Computed values

When orthorhombic CsCrS2 in Immm (spins alternating (100) planes) is calculated with GGA-PBEsol, the volume is 27.7 Å³/atom.

When cotunnite-type SnCl2 in Pnma (started as Pnma) is calculated with LDA, the volume is 23.6 Å³/atom. In the lab, SnCl2 (Pnma) shows a volume of 26.49 Å³/atom (diffraction).

We ran r2SCAN+D3(BJ) on CTe2 in R-3c and found that its volume is 34.6 Å³/atom.

When tetragonal CaOsPtSi2 in I-4m2 is calculated with GGA-PBEsol, the volume is 16.7 Å³/atom.

We ran r²SCAN on tetragonal Zr3Pt4Sb4 in I-42m and found that its volume is 23.2 Å³/atom.

When monoclinic Pb5ZnSe6 in C2/m is calculated with PET-OMat-S (machine-learned potential), the volume is 28.3 Å³/atom.

We ran GGA-PBEsol on monoclinic MgRh6Pt in C2/m (at 7.5 GPa) and found that its volume is 13.5 Å³/atom.

We ran r2SCAN+D3(BJ)-ATM on C2H6N10S2 in P-1 (at 1.5 GPa) and found that its volume is 9.9 Å³/atom.